Sr4Zr3TiO12 (P-1); HSE06; theoretical VBM–CBM gap 4.26 eV
monoclinic CuInSeS (Cc); HSE06; theoretical VBM–CBM gap 1.08 eV [expt.: CuInSeS (alloy, I-42d): band gap = 1.2 eV]
α-manganese dioxide; r2SCAN+U; B<sub>0</sub> 139 GPa [expt.: MnO2 (phase not stated): bulk modulus = 340 GPa (polycrystal, adiabatic, Birch-Murnaghan fit, initial density 4.31 g/cm3, shock-wave Hugoniot)]
tetragonal Nb<sub>2</sub>Tc (I4/mmm); r2SCAN; D<sub>calc</sub> 9.41 g/cm^3; ΔE vs. competing phases -11 meV/atom; atomization energy per atom 6.69 eV atom⁻¹; electronic DOS g(E<sub>F</sub>) 0.41 per eV per atom
triclinic ScTi<sub>9</sub>N<sub>9</sub> (P-1); r2SCAN; elongation of the equilibrium crystal habit 1.01; Wulff shape flatness 1.008; dominant facet family's share of the equilibrium crystal shape (ECS) area 34 %; ⟨γ⟩_Wulff 1.56 J/m2; formation energy of a 5 nm nanoparticle -1.752 eV atom⁻¹; particle sphericity from the Wulff construction 0.81
Zr2ON2 (C2/m), V on Zr's site; the study of a defect in HSE06 (with r2SCAN's lattice and size correction); HSE06 donor ionization energy 1.27 eV; HSE06 defect acceptor level above the VBM 2.11 eV; HSE06 depth of the defect's deepest level from the nearer band edge 1.27 eV
beta-aluminium titanate, (011)-oriented surface; band alignment in G0W0 (on r2SCAN's bands); ionization energy (G0W0) 8.48 eV; electron affinity χ at the G_0W_0 level 2.74 eV
orthorhombic BaCu<sub>2</sub>SnSe<sub>4</sub> (copper barium tin selenide) (Ama2), (031)-oriented surface; r2SCAN (remark: may be polar); E<sub>surf</sub> 0.42 J/m2
monoclinic Sn<sub>5</sub>Te<sub>6</sub> (C2/m), (110)-oriented surface, sites: 1; RPA, on RPBE's structures (remark: relaxed again to a volume 8% larger than its try's); ΔE_H* (RPA) 0.28 eV
rhombohedral Rb<sub>6</sub>SeI<sub>4</sub> (R-3c); HSE06; theoretical VBM–CBM gap 2.53 eV
tetragonal MnIr<sub>2</sub> (I4/mmm); r2SCAN; B<sub>0</sub> 228 GPa
Th2S3-type titanium sesquioxide, start: r²SCAN; G₀W₀@r2SCAN; smallest vertical quasi-particle gap at the G₀W₀ level with an r²SCAN reference 0.64 eV; direct QP gap minus fundamental QP gap (G_0W_0 from r2SCAN) 0.09 eV
tetragonal Mg<sub>2</sub>Ir<sub>5</sub>SiB<sub>2</sub> (P4/mbm), (110)-oriented surface, slab: large; RPBE; RPBE adsorption energy of CO -1.10 eV
rhombohedral Li<sub>2</sub>Mg<sub>3</sub>Si<sub>2</sub> (R3m); r2SCAN+rVV10; shear modulus 45 GPa; Young's modulus of elasticity 104 GPa
orthorhombic BaTe<sub>2</sub>O<sub>6</sub> (Cmcm), Sb<sub>Te</sub> center; the study of a defect (r2SCAN, against HSE06's band edges, with one trapped carrier's self-interaction removed); formation energy of the defect with the Fermi level at mid-gap, under growth conditions that favour it 0.36 eV; E<sub>form</sub> (lowest-energy defect site, midgap E<sub>F</sub>, growth conditions favouring the defect) 0.36 eV
orthorhombic ordered Mg<sub>0.25</sub>Cd<sub>0.75</sub>Te (Amm2); HSEsol; theoretical VBM–CBM gap 1.83 eV
Pd6Ag5Sb (Immm); r2SCAN; D<sub>calc</sub> 10.98 g/cm^3; ΔE vs. competing phases -2 meV/atom; atomization energy per atom 3.65 eV atom⁻¹; electronic DOS g(E<sub>F</sub>) 0.26 per eV per atom
rhombohedral YZnPO (R-3m); r2SCAN+rVV10; D<sub>calc</sub> 5.13 g/cm^3; ΔE vs. competing phases -47 meV/atom; atomization energy per atom 5.21 eV atom⁻¹
In3SbS6 (P21/m), (201) surface; r2SCAN+rVV10; E<sub>surf</sub> 0.30 J/m2
tetragonal Ag<sub>2</sub>InBSe<sub>4</sub> (I-4), H<sub>i</sub> center; r2SCAN, against HSE06's band edges; donor ionisation energy (E<sub>C</sub> − E<sub>D</sub>) 0.69 eV; depth of the deepest CTL from the closest band edge 0.69 eV; acceptor energy level E<sub>A</sub> measured from the top of the valence band 0.82 eV; E<sub>f</sub>(H_i⁺, E<sub>F</sub> = E<sub>VBM</sub>) 0.73 eV
tetragonal Th<sub>2</sub>Tl (I4/mcm), (111)-oriented surface; r2SCAN; E<sub>surf</sub> 1.12 J/m2
cubic ordered Sn<sub>0.75</sub>Ge<sub>0.25</sub>Te (Pm-3m); r2SCAN+rVV10; B<sub>0</sub> 48 GPa
BaTi2O5 (C2); DD-RSH-CAM with spin-orbit coupling; theoretical E<sub>g</sub>^dir − E<sub>g</sub> (DD-RSH-CAM) 0.54 eV
cubic Gd<sub>3</sub>Ga<sub>5</sub>O<sub>12</sub> (gadolinium gallium garnet) (Ia-3d), (100)-oriented surface; r2SCAN+rVV10; E<sub>surf</sub> 1.72 J/m2